Compound, Symmetry, Case, Functional, Result, expt.
fluorite-type barium chloride, -, under an applied pressure of 2 GPa, DFT (PBEsol), average volume per atom 30.1 Å^3/atom, BaCl2 (Fm-3m) at ambient pressure: volume 32.95 Å³/atom (diffraction)
W2CSi, "P-6m2, #187", -, PET-OMAD-S (machine-learned potential), frequency of the lowest Γ-point optical mode (negative values denote imaginary frequencies) 149.2 cm⁻¹, -
beta-silicon carbide, -, -, PET-MAD-S 1.6+D3(BJ) (machine-learned potential), E_f -0.37 eV per atom, "formation enthalpy -62.7 kJ/mol (3C, 298 K)"
NbZn2, "Fd-3m, #227", -, DFT (PBEsol), calculated E_gap 0.00 eV, -